Q: What does r2SCAN give for AgTl₅ (P4/mmm, tetragonal)?
A: The volume is 27.7 Å³/atom.

Task: estimate the PET-MAD-S 1.6+D3(BJ) (machine-learned potential) result for gold cyanide (P6mm, hexagonal) (remark: doubtful: it relaxed to a cell whose proportions differ from the given one's by over 8%).
Answer: volume 15.9 Å³/atom

Q: What does SevenNet-0 (machine-learned potential) give for Ba₂InP₂ (Cmc2₁, orthorhombic) ((001) biaxial strain, ε = +1.5%) (remark: doubtful: it relaxed to a cell whose proportions differ from the given one's by over 8%)?
A: The volume is 32.7 Å³/atom.

Q: What does rev-vdW-DF2 give for AsSb3S3Te3 (Pm)?
A: The volume is 28.0 Å³/atom.

Task: estimate the LDA result for ordered Mg₀.₅Cd₀.₅S (P4̄m2, tetragonal).
Answer: volume 22.8 Å³/atom

Task: estimate the rVV10 result for tetrafluoromethane phase II ((001) biaxial strain, ε = +1%).
Answer: volume 12.7 Å³/atom
Experimentally, unstrained CF4 (C2/c) has a volume of 13.32 Å³/atom (diffraction).

Q: What does r2SCAN give for Ti7Ni6 (R-3m) (+0.75% biaxial strain in the (0001) plane)?
A: The volume is 13.6 Å³/atom.

Task: estimate the PBEsol result for MgZn₆S₆Se (R3m, rhombohedral) (pressurized to 0.5 GPa).
Answer: volume 20.0 Å³/atom

Q: What does HSE06 give for Ta₂FeCu (P4/mmm, tetragonal)?
A: The volume is 14.9 Å³/atom.

Task: estimate the r2SCAN result for Ag₂Al (Cmmm, orthorhombic) (uniaxial strain ∥ [010]: -0.5%).
Answer: volume 16.4 Å³/atom

Task: estimate the HSE06 result for Li3NbO4 (I-42m).
Answer: volume 11.4 Å³/atom
Experiment gives Li3NbO4 (C2/m) a volume of 9.39 Å³/atom (20 K, diffraction).

Q: What does r2SCAN-L give for cobalt (Pm3̄n, cubic)?
A: The volume is 10.9 Å³/atom.
When Co (Fm-3m) is measured, the volume is 11.17 Å³/atom (diffraction).

Q: What does EAM (force field) give for TaPd₁₂ (Im3̄, cubic)?
A: The volume is 16.0 Å³/atom.

Q: What does HSE06 give for TiIrGe (P6̄m2, hexagonal)?
A: The volume is 14.8 Å³/atom.

Task: estimate the LDA result for monosilane (I4̄3m, cubic).
Answer: volume 10.6 Å³/atom

Q: What does MACE-MPA-0 (machine-learned potential) give for VTi₂ (Fd3̄m, cubic)?
A: The volume is 15.7 Å³/atom.

Task: estimate the r2SCAN result for ordered Hf₀.₅Zr₀.₂₅Ti₀.₂₅Si (Pm, monoclinic) (uniaxial strain ∥ [100]: -4.5%).
Answer: volume 16.2 Å³/atom

Task: estimate the PBEsol result for CuAgB2Se4 (I-4) (+0.5% biaxial strain in the (001) plane).
Answer: volume 17.7 Å³/atom

Q: What does HSE06 give for ordered Hg₀.₆Zn₀.₄S (R3m, rhombohedral) ((112̄0) biaxial strain, ε = +1%)?
A: The volume is 23.8 Å³/atom.

Task: estimate the r2SCAN result for La₂PdAuAg₄ (P1, triclinic).
Answer: volume 21.5 Å³/atom

Q: What does PBEsol give for ordered LiCNSe₀.₅S₀.₅ (P1, triclinic)?
A: The volume is 21.7 Å³/atom.

Q: What does PET-OMat-S (machine-learned potential) give for RuPt4NiSi4 (Amm2) (-0.5% uniaxial strain along [100])?
A: The volume is 14.5 Å³/atom.

Q: What does PBEsol give for BaFePtP₂ (F222, orthorhombic)?
A: The volume is 19.0 Å³/atom.

Q: What does PET-OMat-S (machine-learned potential) give for Ta₂SnTe₄ (Imm2, orthorhombic)?
A: The volume is 29.2 Å³/atom.